Calculated properties

Cr2MoCo5 (space group No. 65) was studied in PBEsol, where its elastic Debye temperature equals 571.3 K.
CoNiO3 (space group No. 148) was studied in HSE06, where its net magnetic moment equals 0.2 μB per atom.
Na2HgMnCl6 (space group R3) was studied in rMS-RPBEl, where its largest spin moment on one atom equals 4.532 μB.
Hf3NiO (space group No. 63) (on the lattice of Hf3NiN) was studied in r2SCAN, where its mean distance to the nearest neighbour equals 2.342 Å and its mean distance from the O site to its 6 nearest neighbours equals 2.277 Å.
Within PBEsol+D3(BJ), MgCuSTe (space group P4/mmm) is found to have a density of states within about 0.2 eV of the Fermi level of 0.394 states/eV per atom and a mean Fermi velocity of 5.676 10⁵ m/s.
β-FeB was studied in HSE06 (remark: doubtful), where its bulk modulus equals 194 GPa. Experimentally, it has a bulk modulus of 248 GPa (powder, X-ray diffraction in a diamond anvil cell to 24 GPa).
Within MACE-MPA-0 (machine-learned potential), In2Ga2PAsSb2 (space group No. 38) is found to have a shear modulus (Hill average) of 22.72 GPa, a Young's modulus (Hill average) of 59.18 GPa, a Poisson's ratio (Hill average) of 0.303, a Vickers hardness (empirical estimate) of 3.430 GPa, a longitudinal speed of sound in a polycrystal of 3.943 km/s and a transverse speed of sound in a polycrystal of 2.097 km/s.
MgCd2ZnTe4 (space group No. 160) (-0.75% biaxial strain in the (0001) plane) was studied in PBEsol, where its computed smallest direct gap equals 0.835 eV.
Within PBEsol, KOsF6 (space group No. 148) (remark: doubtful) is found to have a mean electron effective mass of 5.68 electron masses.
Within WC, NpI3 (space group No. 176) (remark: not the ground state) is found to have a largest spin moment on one atom of 3.858 μB.
Within PBEsol, hexagonal ZnS (started as wurtzite) is found to have a lowest optical phonon at the zone centre (negative if imaginary) of 69.08 cm⁻¹, a mean electronic relative permittivity of 6.023, a long-wavelength refractive index (mean over directions) of 2.454 and a birefringence (extraordinary less ordinary index) of 0.025. When ZnS (wurtzite, P63mc) is measured, the size of the birefringence is 0.02. When ZnS (zincblende, F-43m) is measured, the electronic permittivity is 5. When ZnS (β, F-43m) is measured, the refractive index is 2.3 (300 K).
TaNi3 (space group No. 59) (-0.5% biaxial strain in the (001) plane) was studied in r2SCAN, where its volume equals 12 Å³ per atom. As measured, unstrained TaNi3 (Pmmn) has a volume of 12.34 Å³/atom (diffraction).
Ca2Bi2S7 (space group No. 74) was studied in GAM (remark: doubtful), where its density of states within about 0.4 eV of the Fermi level equals 0.267 states/eV per atom.
Within Stillinger-Weber (force field), Hg4Te2SSe (space group No. 8) is found to have a shear modulus (Hill average) of 15.33 GPa, a Young's modulus (Hill average) of 41.61 GPa, a Poisson's ratio (Hill average) of 0.357, a longitudinal speed of sound in a polycrystal of 2.916 km/s, a transverse speed of sound in a polycrystal of 1.375 km/s and an elastic Debye temperature of 148.4 K.
UAu2 (space group No. 191) was studied in PBEsol+SOC (remark: not the ground state), where its net magnetic moment equals 0.7 μB per atom.
Within LDA+SOC, KLaCl4 (space group No. 123) is found to have an elastic constant C33 of 48.02 GPa, an elastic constant C44 of 11.06 GPa, a Poisson's ratio (Hill average) of 0.305, a longitudinal speed of sound in a polycrystal of 4.177 km/s, a transverse speed of sound in a polycrystal of 2.212 km/s and an elastic Debye temperature of 246.3 K.
Mn4CoIr7Al4 (space group No. 215) was studied in SevenNet-0 (machine-learned potential), where its shear modulus (Hill average) equals 21.55 GPa, its Young's modulus (Hill average) equals 62.70 GPa, its elastic constant C11 equals 236.8 GPa, its elastic constant C12 equals 225.5 GPa, its elastic constant C44 equals 48.02 GPa and its Poisson's ratio (Hill average) equals 0.454.
Within r2SCAN, Sc2S3 (space group No. 70) (at 0.5 GPa) (remark: doubtful) is found to have a mean electron effective mass of 0.48 electron masses.
Within mBJ, ZrTiGe2O8 (space group No. 82) (remark: doubtful) is found to have a hole mass (harmonic mean over directions) of 1.528 m_e.
Rb2PbSe2O8 (space group R-3m) was studied in PBEsol, where its elastic Debye temperature equals 239.9 K.
Within AM05, ZnTiF6 (space group No. 225) (at 4 GPa) is found to have a volume of 14 Å³ per atom.
Within SCAN+rVV10, ZrS2 (space group P63mc) (-1% biaxial strain in the (0001) plane) (remark: doubtful: the result may have an error that comes from the set-up or the analysis) is found to have a mean electron effective mass of 0.73 electron masses.
Within PET-OMat-S (machine-learned potential), Bi2CN2O2 (space group No. 164) is found to have a volume of 16 Å³ per atom.
Within HSE06+D3, CO (space group No. 62) (at 0.5 GPa) is found to have an onset of strong absorption (10 per μm) of 7.712 eV, a reflectance at 589 nm of 2.553 %, a refractive index at 589 nm of 1.380, an extinction coefficient at 589 nm of 0.000, a refractive index at 193 nm of 1.520 and an extinction coefficient at 193 nm of 0.000. When CO (P213) is measured, the refractive index is 1.3 (film, at 632.8 nm, 20 K, laser interferometry).
Within SG4, Ti2GeAs3 (space group No. 115) is found to have a volume of 16 Å³ per atom.
Within PBEsol, MnCo4Ni4 (space group No. 139) is found to have a transverse speed of sound in a polycrystal of 3.300 km/s and an elastic Debye temperature of 499.0 K.
TeAsI (space group No. 156) was studied in PBEsol+D3(BJ) (remark: without LO-TO splitting), where its highest zone-center phonon frequency equals 223 cm⁻¹.
Within MACE-MPA-0 (machine-learned potential), Zr4PtCu (space group No. 97) (+2% biaxial strain in the (100) plane) is found to have a volume of 20 Å³ per atom.
SrGa2 (space group No. 191) was studied in r2SCAN, where its volume equals 26 Å³ per atom.
Within G0W0+BSE, CdH12TeO9 (space group R3) is found to have a binding energy of the lowest direct exciton of 1.605 eV, an energy of the lowest bright exciton of 5.620 eV and a refractive index at 589 nm with excitons of 1.690.
Within PBEsol, Fe5Hg (space group No. 65) is found to have a formation energy of 0.2 eV per atom.
Ti3Pd5 (space group No. 123) (at 5 GPa) was studied in HSE12s+SOC, where its volume equals 15 Å³ per atom.